Simulation summary

[r²SCAN+rVV10] monoclinic MnTiSe4 in C2/m, no. 12: average volume per atom = 22 Å3/atom
[DFT-r2SCAN] rhombohedral CoIr2Al4 in R-3m, no. 166: average volume per atom = 14 Å3/atom
[r²SCAN+rVV10] orthorhombic Y3Sb2Te in Immm, no. 71: average volume per atom = 29 Å3/atom
[r²SCAN+U] cubic CrAmCmHfO6 in F-43m, no. 216: average volume per atom = 13 Å3/atom
[DFT-r2SCAN] orthorhombic Pd14AuSb in Amm2, no. 38: average volume per atom = 15 Å3/atom
[DFT-r2SCAN] tetragonal Ni2MnGa in I4/mmm, no. 139: average volume per atom = 12 Å3/atom
[DFT-r2SCAN] orthorhombic Ba3Ga2SnSi in Imm2, no. 44: average volume per atom = 33 Å3/atom
[DFT-r2SCAN] tetragonal Fe3Ni12Cu in P4/mmm, no. 123: average volume per atom = 11 Å3/atom
[r²SCAN+U] β-Cu3Fe4V6O24: average volume per atom = 12 Å3/atom; vs lab value: volume = 12.48 Å³/atom (diffraction)
[r²SCAN+rVV10] orthorhombic KBeCrTe3 in Cmcm, no. 63: average volume per atom = 27 Å3/atom
[DFT-r2SCAN] cubic Cs2KZnF6 in Fm-3m, no. 225: average volume per atom = 18 Å3/atom
[DFT-r2SCAN] tetragonal Pd2PtAl3 in P4/mmm, no. 123: average volume per atom = 14 Å3/atom